TiZrWN3 (P-6, no. 174) by DFT-PBEsol → phonon-limited resistivity at 300 K 34.7 μΩ cm
CaF2-type cobalt disilicide, +2% isotropic strain within the (001) plane by DFT-r2SCAN → phonon-limited resistivity at 300 K 9.8 μΩ cm; vs expt.: unstrained CoSi2 (fluorite, Fm-3m): resistivity = 15 μΩ cm (298 K, approximate)
NiAs-type palladium monotelluride, -1.2% isotropic strain within the (10-10) plane by DFT-r2SCAN → phonon-limited resistivity at 300 K 27.2 μΩ cm; vs expt.: unstrained PdTe (NiAs-type hexagonal, P63/mmc): resistivity = 61.7 μΩ cm (single crystal, 300 K, four-probe resistivity)
Mg2Si (magnesium silicide) (P-62m, no. 189) by DFT-r2SCAN → phonon-limited resistivity at 300 K 43.4 μΩ cm
Nb4ZnSnC2 (P-6m2, no. 187) by DFT-PBEsol → phonon-limited resistivity at 300 K 37.6 μΩ cm
CaMgGe2Al (I-4m2, no. 119) by DFT-r2SCAN → phonon-limited resistivity at 300 K 44.4 μΩ cm
PdAg3 (I4/mmm, no. 139) by DFT-r2SCAN → phonon-limited resistivity at 300 K 1.7 μΩ cm
LaYIr2B2N2 (P4mm, no. 99) by DFT-PBEsol → phonon-limited resistivity at 300 K 32.6 μΩ cm
RuCoNiAl3 (P4mm), +2% biaxial strain in the (001) plane by DFT-PBEsol → phonon-limited resistivity at 300 K 10.7 μΩ cm
V3Mo3Sn2 (R32, no. 155), keeping the V3Mo3Ge2 lattice by DFT-PBEsol → phonon-limited resistivity at 300 K 33.9 μΩ cm
AlScZr2 (P4mm, no. 99) by DFT-r2SCAN → phonon-limited resistivity at 300 K 63.3 μΩ cm
Mg3CuAl3Ge2 (P-62m, no. 189) by DFT-PBEsol → phonon-limited resistivity at 300 K 17.4 μΩ cm
Mg3TiRh4 (R-3m) by DFT-PBEsol → phonon-limited resistivity at 300 K 6.9 μΩ cm
bcc barium metal, -3% isotropic strain within the (001) plane by DFT-PBEsol → phonon-limited resistivity at 300 K 33.2 μΩ cm; vs expt.: unstrained Ba (Im-3m): resistivity = 33.2 μΩ cm (polycrystal, 293 K, handbook value)
Ti2WAl (Fm-3m, no. 225) by DFT-r2SCAN → phonon-limited resistivity at 300 K 35.8 μΩ cm
ScLiGa2 (R-3m), on the lattice of ScCuGa2 by DFT-PBEsol → phonon-limited resistivity at 300 K 23.4 μΩ cm
TiIn (P4/mmm, no. 123) by DFT-r2SCAN → phonon-limited resistivity at 300 K 16.1 μΩ cm
Cu6AlGa (P-6m2, no. 187) by DFT-r2SCAN → phonon-limited resistivity at 300 K 4.7 μΩ cm
PdPtGe (P63mc, no. 186) by DFT-r2SCAN → phonon-limited resistivity at 300 K 7.3 μΩ cm
TiCuAl4 (P3m1, no. 156) by DFT-r2SCAN → phonon-limited resistivity at 300 K 36.0 μΩ cm
ZrPtGe2 (P4/nmm, no. 129) by DFT-r2SCAN → phonon-limited resistivity at 300 K 38.4 μΩ cm
NbTiN (P31m) by DFT-r2SCAN (remark: doubtful) → phonon-limited resistivity at 300 K 66.4 μΩ cm
Lu2NS (P63/mmc, no. 194) by DFT-PBEsol → phonon-limited resistivity at 300 K 22.6 μΩ cm
L12 ZrPt3 (Pm-3m, no. 221) by DFT-r2SCAN → phonon-limited resistivity at 300 K 11.2 μΩ cm
CoNi3Si8 (Pm-3m) by DFT-r2SCAN → phonon-limited resistivity at 300 K 7.8 μΩ cm
PtCdAgZn (P4mm, no. 99), keeping the PtAuAgZn lattice by DFT-PBEsol → phonon-limited resistivity at 300 K 5.9 μΩ cm
LaAuZn2Si (Imm2, no. 44) by DFT-r2SCAN → phonon-limited resistivity at 300 K 20.2 μΩ cm
AuCu2SiS4 (I-42m) by DFT-PBEsol → phonon-limited resistivity at 300 K 104.0 μΩ cm
L11 PtCu by DFT-PBEsol → phonon-limited resistivity at 300 K 3.2 μΩ cm
ZrTaAlC (P-6m2, no. 187) by DFT-PBEsol → phonon-limited resistivity at 300 K 34.8 μΩ cm
SrCu3Si2 (P6/mmm, no. 191) by DFT-PBEsol → phonon-limited resistivity at 300 K 16.4 μΩ cm
RhIn2 (Fm-3m), on the lattice of AuIn2 by DFT-PBEsol → phonon-limited resistivity at 300 K 11.3 μΩ cm